Calculated properties

formula & symmetry & system & method & remark & result & observed \\
\hline
BaAu & Pnma & (001) surface & DFT-r2SCAN & on (001), next to Au and Ba & ΔE‡_diss(N₂*, r²SCAN) 2.27 eV; DFT-r2SCAN reaction barrier for N₂ dissociation starting from the free molecule and clean surface 2.02 eV; energy of dissociatively adsorbed N₂ with adjacent fragments, using the r²SCAN functional 1.88 eV; ETS for N₂ dissociation in r2SCAN 2.023 eV & - \\
trigonal Mg₄Bi₂O₉ & #165 & - & r2SCAN+rVV10 & - & computed minimum vertical gap between the valence and conduction bands 1.92 eV & - \\
orthorhombic MnTiSi₂(110) surface & #55 & - & DFT-r2SCAN & - & WF 4.2 eV & - \\
wollastonite (CaSiO3) & P-1 & - & DFT-r2SCAN & - & K0 103 GPa & CaSiO3 (perovskite, Pm-3m): bulk modulus = 232 GPa (298 K, isothermal) \\
Ti2NbBi & P42/mmc & - & DFT-r2SCAN & - & enthalpy of formation -0.1 eV/atom & - \\
trigonal yttrium oxyselenide (Y₂O₂Se) & #164 & - & DFT-HSE06 & - & volume per atom 17 Å3/atom & - \\
monoclinic TaSc₄N₅ & #12 & - & DFT-r2SCAN & - & modulus of rigidity 183 GPa; Young's modulus of elasticity 439 GPa & - \\
WC-type zirconium monotelluride(112̄0) surface & - & - & the study of adsorption in HSE06 (starting from r2SCAN's structures) & at this coverage & Ead of H using HSE06 -0.62 eV & - \\
tetragonal AlHg₂CuTe₄ & #82 & - & DFT-r2SCAN & - & modulus of rigidity 19 GPa; Young's modulus of elasticity 51 GPa & - \\
triclinic Ga₂GeO₅(010) surface & #2 & on: cation & DFT-r2SCAN & - & E_ads(H₂O) on a metal or metalloid ion -1.10 eV; E_ads(NH₃) on a metal or metalloid ion -1.30 eV; cation-site adsorption energy of H₂O relative to that of NH₃ 0.20 eV & - \\
orthorhombic TaDyN₂ & #62 & V_N×, μ_N at the N-rich limit & DFT-r2SCAN & - & formation energy 3.5 eV & - \\
CaPd4Al8 & I4/mmm & - & r2SCAN+rVV10 & - & computed band gap Eg 0.0 eV & - \\
triclinic Hf₇SiO₁₆ & #1 & - & SCAN & - & magnetic moment 0.0 Bohr magnetons per atom & - \\
triclinic WCa₃₅N₁₂Te₁₈(21̄0) surface & #1 & - & r2SCAN+rVV10 & - & surface energy per unit area 0.7 J/m² & - \\
cubic RuCa₆O₈ & #225 & - & DFT-r2SCAN & - & volume per atom 14 Å3/atom & - \\
tetragonal Ga₃CuAs₂Se₂(001) surface & #115 & - & DFT-r2SCAN & may be polar & surface energy per unit area 1.0 J/m² & - \\
monoclinic Zn₂₄Hg₇SrSe₃₂ & #8 & - & HSEsol & - & computed energy gap including spin-orbit interaction 1.56 eV; ρ 6.05 g/cc; energy relative to the most stable decomposition products 26 meV atom⁻¹ & - \\
orthorhombic OsYB₂ & #62 & - & DFT-r2SCAN & - & modulus of rigidity 136 GPa; Young's modulus of elasticity 338 GPa & - \\
Cs2Mg3SnP4 & P-3m1 & - & DFT-HSE06 & - & enthalpy of formation -0.6 eV/atom & - \\
Li4MgHg & P-3m1 & - & DFT-r2SCAN & - & K0 27 GPa & - \\
K2NiF4-type ZrSr₂O₄ & - & - & PBEsol ΔSCF, scaled to measurement & in a strongly distorted host & predicted lowest Ce³⁺ 4f → 5d excitation energy 3.30 eV & - \\
tetragonal ordered CdSe₀.₈S₀.₂ & #119 & - & DFT-r2SCAN & - & computed band gap Eg 1.1 eV & - \\
rhombohedral boron monoselenide (BSe) & #166 & - & HSE06+D3 & - & computed band gap Eg 2.4 eV & - \\
orthorhombic AlZr₄N₂(130) surface & #63 & - & the study of adsorption in HSE06 (starting from r2SCAN's structures) & - & Ead of O using HSE06 -2.923 eV & - \\
orthorhombic CdCu₂SiTe₄ & #31 & - & r2SCAN+rVV10 & - & flatness of the minimum-surface-energy crystal shape 1.4; surface area fraction of the dominant form on the equilibrium crystal shape 45 %; area-averaged γ of the equilibrium crystal shape (ECS) 0.412 J/m² & - \\
tetragonal Ba₃Te₂Cl & #139 & - & r2SCAN+rVV10 & - & ρ 4.90 g/cc; energy relative to the most stable decomposition products 54 meV atom⁻¹; cohesive energy 4.28 eV/atom; Fermi-level density of states 0.39 per eV per atom & - \\
hexagonal Nb₄SiC₃ & #194 & - & DFT-r2SCAN & - & volume per atom 13 Å3/atom & - \\
Hf3Ge & P42/n & (120) surface & r2SCAN+rVV10 & - & WF 3.9 eV & - \\
rhombohedral Co₉Hf₂Tb(112̄6) surface & #166 & - & DFT-r2SCAN & - & WF 4.0 eV & - \\
rhombohedral HfSc₄N₄ & #166 & - & DFT-PBEsol & - & enthalpy of formation -1.9 eV/atom & - \\
triclinic diindium triselenide (In₂Se₃) & #1 & spin-restricted & r2SCAN+rVV10 & - & volume per atom 26 Å3/atom & In2Se3 (R-3m): volume = 27.85 Å³/atom (diffraction) \\
MgAl2Te4 & I-4 & - & DFT-HSE06 & - & computed minimum vertical gap between the valence and conduction bands 2.99 eV; computed energy gap including spin-orbit interaction 2.66 eV & - \\